First-principles data

formula  symmetry  system  functional  remark  result  expt.
ClN₂NdSr₂  P3̄m1, #164  -  G0W0@r2SCAN  4f levels left out  computed G0W0 band gap 2.23 eV  -
Ti6TaZn3Ga18  P4mm  -  r2SCAN meta-GGA  -  E_form -0.36 eV per atom  -
Ga₇Pd₁₆Zr₆  Fm3̄m, #225  -  r2SCAN meta-GGA  -  magnetic moment 0.00 μB/atom  -
Cu6InGe  P4/mmm  -  r2SCAN meta-GGA  -  atomic volume 13.1 Å³/atom  -
BiMgO₃  R3, #146  -  r2SCAN meta-GGA  -  shear modulus 59 GPa; Young's modulus E 152 GPa  -
O₇TiV₂  Pa3̄, #205  -  evGW0 from r2SCAN  -  minimum direct band gap (evGW0) 4.15 eV  -
BaNb₂O₆ (barium metaniobate)  Fd3̄m, #227  -  r2SCAN meta-GGA  -  E_form -2.98 eV per atom  -
Ni₂PtSi₆  Immm, #71  (1 3 2) face, nonmagnetic calculation  DFT-LDA  -  surface energy γ 1.29 J m-2  -
Cu₂Ga₃O₆Rb  R3̄m, #166  -  HSE06 hybrid DFT  -  computed electronic band gap 2.55 eV  -
Os₂TaZr  Fm3̄m, #225  (1 1 0) face  r2SCAN+rVV10  -  WF 4.49 eV  -
GeS₆Zn₄  I4̄2d, #122  -  HSE06 hybrid DFT  -  magnetic moment 0.00 μB/atom  -
InAs  Pbam  -  HSE06 hybrid DFT  -  computed minimum vertical gap between the valence and conduction bands 0.43 eV; bandgap calculated with spin–orbit coupling (SOC) 0.32 eV  InAs (phase not stated): band gap 0.36 eV (direct, approximate value); InAs (zincblende, F-43m): band gap 0.35 eV (300 K)
CuIn₁₅O₂₄  R3̄, #148  -  r2SCAN meta-GGA  -  density ρ 6.99 g/cc; decomposition energy (negative if stable) 18 meV/atom; cohesive energy 4.46 eV per atom  -
Cd₂Cs₂STe₂  C2/m, #12  -  r2SCAN+rVV10  -  shear modulus 11 GPa; Young's modulus E 27 GPa  -
Na2CdGeS4  I-4  -  r2SCAN+rVV10  -  computed electronic band gap 2.82 eV  -
Ra₃SeSi₃Sn  C2/m, #12  -  r2SCAN+rVV10  -  magnetic moment 0.00 μB/atom  -
β1-Cu3Al  Fm-3m  dilute Na solute  r2SCAN meta-GGA  -  enthalpy of dissolution per Na atom 1.67 eV; solution energy of Na at the solubility limit 1.67 eV; relaxation volume of the Na solute 5.1 Å3  -
AsCaLaTe  P4/mmm, #123  -  r2SCAN+rVV10  -  bulk elastic modulus 56 GPa  -
Au₅In₂₀LiNaRh₅  Cm, #8  -  r2SCAN meta-GGA  -  atomic volume 21.4 Å³/atom  -
Ta4CN3  P63/mmc  -  DFT (PBEsol)  -  shear modulus 230 GPa; Young's modulus E 567 GPa  -
M'-yttrium tantalate  P2/c, #13  -  r2SCAN meta-GGA  -  shear modulus 76 GPa; Young's modulus E 197 GPa  YTaO4 (P2/c): Young's modulus 182 GPa (film, nanoindentation)
Cu₂O₁₁Te₂W₄  I4/mmm, #139  -  r2SCAN meta-GGA  -  magnetic moment 0.00 μB/atom  -
Ir₄TaW₃  Pmm2, #25  -  r2SCAN meta-GGA  -  magnetic moment 0.00 μB/atom  -
AcBa₁₅LaO₄₈Sn₁₅  P1, #1  -  B3LYP  -  E_form -2.35 eV per atom  -